According to GGA-PBE, the (110) surface of Hf4ZrC5 (C2/m) (6.2 Å film) has an electron work function of 3.6 eV.
At the GGA-PBE level, a two-dimensional crystal of TaAsBr (remark: doubtful) shows an electron work function of 3.9 eV.
According to r²SCAN, the (010) surface of TiRuO4 (Cmmm) (6.7 Å film) has an electron work function of 5.8 eV.
According to GGA-PBEsol, the (111) surface of Rb2SbBr6 (Fm-3m) (18.4 Å film) has an electron work function of 5.4 eV.
At the PBE+rVV10L level, the (001) surface of rock-salt TiN (Fm-3m) (4.3 Å film) shows an electron work function of 2.7 eV. Experimentally, TiN (Fm-3m) has a work function of 4.6 eV.
At the SCAN level, sodium iron arsenide(100) surface (P4/nmm) (d_slab = 9.7 Å) (remark: doubtful) shows an electron work function of 3.3 eV. Experiment gives NaFeAs (P4/nmm) a work function of 2.45 eV (on the (001) face, by laser photoemission, on a cleaved crystal).
According to GGA-PBEsol, the (10-10) face of yttrium silver silicide YAgSi (P-62m) (d_slab = 6.0 Å) has an electron work function of 3.1 eV.
At the GGA-PBEsol level, the (11-20) surface of TiNbC (P3m1) (7.6 Å film) shows an electron work function of 3.3 eV.